Computed values

Crystal & Space group & Case & expt. & Theory & Remark & Calculated band gap [eV] \\
\hline
L21 InPd$_2$Ti & - & (110) facet, 4.5 Å film & - & HSE & - & 0.0 \\
AlGa$_2$AsSe$_3$ & No. 8 & (010) facet, 9.7 Å film & - & HSE & doubtful: the cell's symmetry or starting geometry may have kept it from a lower structure & 1.9 \\
GaZnFe$_4$ & No. 12 & - & - & BEEF-vdW & - & 0.0 \\
NiCuSn2 & P-3m1 & - & - & HSE & - & 0.0 \\
SnNi$_2$Ce$_2$ & No. 71 & (010) facet, 5.8 Å film & - & GGA-PBEsol & - & 0.0 \\
ordered Cd$_{0.75}$Zn$_{0.25}$O & No. 65 & - & Cd0.75Zn0.25O (alloy, Fm-3m): optical gap 2.8 eV & GGA-PBEsol & - & 0.0 \\
ordered Cd$_{0.4}$Hg$_{0.4}$Zn$_{0.2}$S & No. 8 & - & - & HSE & - & 1.4 \\
UB2O6 & C2/c & sheet, 2 layers & - & r2SCAN+D4 & - & 2.9 \\